{"compound": "(010) Ni2AlAs surface", "space_group": "Pmc2_1", "system": "slab thickness = 5.7 Å", "method": "optB88-vdW", "work function φ [eV]": 4.74}
{"compound": "Sr5Si2Se", "space_group": "P4/mmm", "system": "neutral Se antisite on the Si site, 32-site supercell, all Δμ = 0 relative to the elemental phases", "method": "PBEsol", "energy of formation [eV]": -3.46}
{"compound": "BiTeCl", "space_group": "P63mc", "method": "r2SCAN+D3(BJ)", "remark": "doubtful: it includes the strain energy of another functional's geometry", "E_form [eV atom⁻¹]": -0.70, "measured": "formation enthalpy = -165.2 kJ/mol (298 K, from decomposition vapour pressure data)"}
{"compound": "NiTeSe", "space_group": "P3m1", "system": "neutral Se vacancy defect, 27-site supercell, all Δμ = 0 relative to the elemental phases", "method": "r2SCAN+D3(BJ)", "energy of formation [eV]": 1.28}
{"compound": "(11-20) wurtzite cadmium monosulfide surface", "space_group": "P6_3mc", "system": "slab thickness = 10.3 Å", "method": "r2SCAN", "VBM depth below vacuum [eV]": 6.32, "measured": "CdS (P63mc): ionisation energy = 7.26 eV (photoemission)"}
{"compound": "Ge2SiN4", "space_group": "Cc", "system": "neutral N vacancy defect (site 4 of 4), supercell of 28 atoms", "method": "r2SCAN", "average displacement of first-nearest-neighbor atoms away from the defect site [Å]": -0.115, "maximum change in position of a host atom [Å]": 0.208}
{"compound": "HgTe", "space_group": "F-43m", "system": "(110) surface, 6.9 Å film", "method": "PBE", "E_vac − E_CBM [eV]": 4.04, "measured": "HgTe (F-43m): electron affinity = 5.5 eV"}
{"compound": "In3GaAl2As6", "space_group": "Pm", "method": "r2SCAN", "mass density [g/cc]": 4.971, "mean nearest-neighbour (NN) spacing [Å]": 2.497, "cell length a [Å]": 7.209, "unit cell dimension b [Å]": 4.165, "c [Å]": 10.21, "angle between the a and c axes of the conventional cell [°]": 90.04}
{"compound": "TiVO4", "space_group": "Cmmm", "system": "(100) surface, 9.6 Å film", "method": "PBEsol", "computed electronic band gap [eV]": 0.00}
{"compound": "SnSi5Ge6", "space_group": "P3m1", "system": "In at the Sn position, 1-in-4 replacement", "method": "PET-OMat-S (machine-learned potential)", "substitution energy [eV]": 0.18}
{"compound": "(11-20) ordered CdSe0.5Te0.5 surface", "space_group": "P3m1", "system": "slab thickness = 6.7 Å", "method": "PBE0@PBE", "computed direct band gap [eV]": 3.084}
{"compound": "ordered AuCl0.5Br0.5", "space_group": "I4_1md", "system": "neutral Au antisite on the Cl site, -2.4% biaxial (001) strain, 32-atom supercell, elemental reference states", "method": "PBE", "energy of formation [eV]": 1.73}
{"compound": "Al2NP", "space_group": "P3m1", "system": "(11-20) surface, 3.5 Å film", "method": "PBE", "remark": "doubtful", "E_vac − E_CBM [eV]": 3.16}
{"compound": "ordered Sn0.25Si0.625Ge0.125", "space_group": "P3m1", "method": "PBE", "electronic density of states near the Fermi level (within about 0.4 eV) [states/eV per atom]": 0.079}
{"compound": "(11-20) HfTiC surface", "space_group": "R3m", "system": "slab thickness = 7.9 Å", "method": "LDA", "work function φ [eV]": 2.94}
{"compound": "TiVTe4", "system": "sheet", "method": "PBEsol", "cell length a [Å]": 3.592, "unit cell dimension b [Å]": 6.207, "vertical height h between the lowest and highest atoms [Å]": 3.533}